DFT results

## PbHfO3 (P4mm, no. 99), +1.6% [001] uniaxial strain
PBEsol results
strain energy E_s: 1.622 meV/atom
σ_uniaxial (tensile > 0): 2.155 GPa

## MgSc (Pm-3m, no. 221), using the MgAg cell parameters
PBEsol results
bulk elastic modulus: 112 GPa

## MnFe5 (P2/m)
PBEsol results
mean density of states in a window of roughly ±0.2 eV centred on E_F: 1.039 states/eV per atom
spin polarization around the Fermi energy: 45.01 %
largest on-site spin moment: 2.202 μ_B

## HfTi2VO8 (Imm2)
PBEsol results
mean atomic volume: 10.7 Å^3/atom

## Ga4SeS3 (P3m1, no. 156), +0.8% isotropic strain within the (0001) plane
PBE+D3(BJ) results
mean atomic volume: 22.7 Å^3/atom

## cubic BaZrO3 (Pm-3m, no. 221), P = 3 GPa
PBE results
unit-cell parameter a: 4.209 Å
density: 6.159 g/cm³
average nearest-neighbor distance: 2.279 Å
min. Ba–1NN distance: 2.976 Å
longest Ba bond length in the first coordination shell: 2.976 Å
relative change in volume ΔV/V_0: -1.904 %
experiment: BaZrO3 (Pm-3m) at ambient pressure: a = 4.19 Å; BaZrO3 (cubic perovskite, Pm-3m) at ambient pressure: density = 6.23 g/cm³ (theoretical density)

## MoC (Fm-3m), on the lattice of VC
PBE results
bulk elastic modulus: 607 GPa

## NaMgF3 (Pm-3m, no. 221)
r2SCAN results
bulk elastic modulus: 79 GPa
experiment: NaMgF3 (orthorhombic perovskite, Pnma): bulk modulus = 75.7 GPa (298 K, adiabatic, isotropic average)

## Pt2CuAl6 (I4/mmm, no. 139)
PBE results
mean density of states in a window of roughly ±0.2 eV centred on E_F: 0.368 states/eV per atom

## Ti3SnO8 (R-3, no. 148)
PW91 results
remark: doubtful: it includes the strain energy of another functional's geometry
E_form: -2.59 eV atom⁻¹

## Li2PbNAs (P4/mmm, no. 123), -0.5% isotropic strain within the (001) plane
LDA results
mean density of states in a window of roughly ±0.2 eV centred on E_F: 0.489 states/eV per atom
strain energy E_s: 0.420 meV/atom
mean in-plane stress σ_∥ (positive = tensile): -0.860 GPa

## MnFeTi2O6 (R3, no. 146), P = 1.5 GPa
PBEsol results
mean density of states in a window of roughly ±0.2 eV centred on E_F: 0.403 states/eV per atom
spin polarization around the Fermi energy: 92.71 %
largest on-site spin moment: 3.501 μ_B

## CaI2, two-dimensional structure
HSE06@PBE results
computed lowest direct bandgap: 5.707 eV

## AlTaO4 (P-4m2, no. 115), using the ScTaO4 cell parameters
LDA results
average nearest-neighbor distance: 1.923 Å
avg. NN distance at the Al site (4 neighbors): 1.930 Å

## AlInB2Sb4 (P-4m2, no. 115), -1% isotropic strain within the (110) plane
PET-OMat-S (machine-learned potential) results
strain energy E_s: 1.701 meV/atom
mean in-plane stress σ_∥ (positive = tensile): -1.006 GPa

## Zn3InAlO6 (R3m, no. 160), -3% isotropic strain within the (0001) plane
LDA results
computed E_g: 1.19 eV

## RuPtS4 (Cmmm, no. 65)
PET-OMat-S (machine-learned potential) results
mean atomic volume: 18.2 Å^3/atom

## ZnSnO3 (R32, no. 155)
vdW-DF-cx results
remark: doubtful: it includes the strain energy of another functional's geometry
E_form: -1.61 eV atom⁻¹

## Ru2Ni2CuAl5 (P2/m), +2.4% uniaxial strain along [001], other dimensions held
rev-vdW-DF2 results
mean density of states in a window of roughly ±0.2 eV centred on E_F: 0.354 states/eV per atom

## FePt (Pm-3m)
PW91 results
remark: not the ground state
net magnetization: 1.76 Bohr magnetons per atom
experiment: FePt (P4/mmm): net moment = 1.7 μB/atom

## InTe, two-dimensional structure, under an in-plane biaxial strain of +2%
PET-OMat-S (machine-learned potential) results
strain energy E_s: 5.210 meV/atom
mean normal membrane stress (tension positive): 0.948 N/m

## CrTaS4 (Cmmm, no. 65), +1.5% uniaxial deformation along [010], cell otherwise fixed
PBEsol results
computed E_g: 0.00 eV

## Pb4GeSe3Te2 (Cm, no. 8)
PBE results
bulk elastic modulus: 31 GPa

## Al5P4As (I-4, no. 82), +1.2% [001] uniaxial strain
r2SCAN results
unit-cell parameter a: 8.683 Å
lattice constant c: 5.575 Å
density: 2.637 g/cm³
average nearest-neighbor distance: 2.381 Å
min. Al–1NN distance: 2.373 Å
longest Al bond length in the first coordination shell: 2.446 Å

## Li3Ni3SiO8 (P2/m, no. 10)
PBE+U results
mean atomic volume: 9.0 Å^3/atom

## 2H-Si, +1.6% [0001] uniaxial strain
GW (G₀W₀@LDA) results
computed E_g: 1.09 eV
experiment: unstrained Si (4-layer polytype, P63/mmc): band gap = 1.2 eV (optical transmission)

## RbTe2O6 (Fd-3m, no. 227), using the KTe2O6 cell parameters
PBE results
mean density of states in a window of roughly ±0.4 eV centred on E_F: 0.075 states/eV per atom

## antiperovskite Sc3AlC
r2SCAN results
remark: doubtful
mean density of states in a window of roughly ±0.2 eV centred on E_F: 0.130 states/eV per atom

## YAl3N4 (R-3m, no. 166)
MACE-MPA-0 (machine-learned potential) results
remark: without LO-TO splitting
highest optical phonon frequency at Γ: 733 cm⁻¹

## CrMoN2 (P-3m1, no. 164)
PBEsol results
density: 8.246 g/cm³
average nearest-neighbor distance: 2.053 Å
unit-cell parameter a: 2.765 Å
lattice constant c: 5.353 Å
avg. NN distance at the Cr site (6 neighbors): 2.022 Å

## H4FePtO4 (P2/m, no. 10)
optB86b-vdW results
remark: doubtful: it includes the strain energy of another functional's geometry
E_form: -0.65 eV atom⁻¹

## NaAu2N (P4/mmm, no. 123), using the AgAu2N cell parameters
PBEsol results
computed E_g: 0.00 eV